| crystal | space group | case | method | remark | result | experimental value |
|---|---|---|---|---|---|---|
| rhombohedral TiGe₃C₄ | R3m | - | GFN1-xTB (tight binding) | - | m_h* (harmonic average over directions) 0.767 mₑ; G_H 80.72 GPa; Hill-averaged Young's modulus 206.9 GPa; second-order elastic constant C11 297.8 GPa; second-order elastic constant C12 103.6 GPa | - |
| hexagonal SrPt₂Ga₃ | P6/mmm | - | DFT (PBEsol) | - | ΔE_f -0.67 eV per atom | - |
| palmierite-type Ba₃Nb₂O₈ | R3̄m | - | DFT (PBEsol) | - | minimum optical phonon frequency ω_min at the Γ point (imaginary modes negative) -60.18 cm⁻¹; average high-frequency dielectric constant 3.888; n_∞ (orientational average) 1.972; optical anisotropy Δn (n_e − n_o) 0.035 | - |
| trigonal ordered Cs₀.₅K₀.₅Se₀.₅S₀.₅ | P3m1 | - | WC | - | ΔE_f -0.95 eV per atom | - |
| hexagonal HfC₂ | P6/mmm | lattice parameters set to HfB₂ values | r2SCAN meta-GGA | - | DOS near E_F (about ±0.2 eV) 0.293 states/eV per atom; mean Fermi speed 8.555 10⁵ m/s | - |
| triclinic ordered LiTa₀.₅Nb₂.₅O₈ | P1 | - | DFT (PBEsol) | without LO-TO splitting | highest-frequency Γ mode without LO–TO splitting 880 cm⁻¹ | - |
| stannite Cu2CdSnSe4 | I-42m | +3% uniaxial strain along [001] | r2SCAN meta-GGA | without LO-TO splitting | highest-frequency Γ mode without LO–TO splitting 226 cm⁻¹ | - |
| triclinic zinc metatitanate | P1̄ | -1% (001) biaxial strain | r2SCAN meta-GGA | - | volume 14.0 Å³ per atom | - |
| tetragonal HfTiN₂O | I4mm | - | HSE06 hybrid DFT | - | calculated energy band gap 2.14 eV | - |
| rhombohedral LaLuP₂ | R3̄m | - | PET-OMAD-S (machine-learned potential) | without LO-TO splitting | highest-frequency Γ mode without LO–TO splitting 262 cm⁻¹ | - |
| rhombohedral Li₂HfBr₆ | R3̄ | - | DFT (PBEsol) | - | ΔE_f -1.64 eV per atom | - |
| tetragonal GaAl₂P₂As | I4̄m2 | +4.5% (001) biaxial strain | GFN1-xTB (tight binding) | - | strain-induced change in total energy 23.02 meV per atom; average of the two in-plane principal stresses (tension taken as positive) 3.531 GPa | - |
| orthorhombic Fe₃Ga | Immm | +2% uniaxial strain parallel to [010] | HSE06 hybrid DFT | without LO-TO splitting | highest-frequency Γ mode without LO–TO splitting 268 cm⁻¹ | - |
| cubic ScCu₄Al | F4̄3m | - | r2SCAN meta-GGA | without LO-TO splitting | highest-frequency Γ mode without LO–TO splitting 340 cm⁻¹ | - |
| Cr3Si-type trimolybdenum silicide | - | - | SevenNet-0 (machine-learned potential) | - | minimum optical phonon frequency ω_min at the Γ point (imaginary modes negative) 135.1 cm⁻¹ | - |
| monoclinic Li₃CrMo₂O₆ | C2/m | - | r2SCAN meta-GGA | not the ground state; doubtful | volume 9.1 Å³ per atom | - |
| monoclinic KInS | P2₁/m | - | PBEsol+D3(BJ) | doubtful: it relaxed to a cell whose proportions differ from the given one's by over 8% | m_h* (harmonic average over directions) 0.270 mₑ | - |
| orthorhombic Ag₂SbS₃ | Imm2 | - | DFT-LDA | without LO-TO splitting | highest-frequency Γ mode without LO–TO splitting 323 cm⁻¹ | - |
| rhombohedral Nb₂AgC | R3̄m | - | SevenNet-0 (machine-learned potential) | - | volume 15.9 Å³ per atom | - |
| orthorhombic ordered Sn₀.₅Ge₀.₅ | Pmma | under 2 GPa | r2SCAN meta-GGA | - | a-axis lattice constant 4.259 Å; lattice constant b 4.290 Å; cell parameter along the c axis 6.102 Å; crystal density 5.699 g/cm³; avg. NN distance r_NN 2.568 Å; shortest Sn–neighbor distance in the first coordination shell 2.624 Å | - |
| BaMgPH | P63mc | - | r2SCAN meta-GGA | - | volume 23.1 Å³ per atom | - |
| trigonal ordered Mg₀.₅Cd₀.₅S₀.₅Te₀.₅ | P3m1 | -0.5% uniaxial strain parallel to [0001] | WC | - | calculated energy band gap 0.56 eV | - |
| monoclinic AISe | C2/m | - | BEEF-vdW | - | volume 24.1 Å³ per atom | AgInSe2 (I-42d): volume 27.27 Å³/atom (diffraction) |
| monoclinic Y₃Ga₅O₄ | C2 | - | HSEsol | - | DOS near E_F (about ±0.4 eV) 0.224 states/eV per atom | - |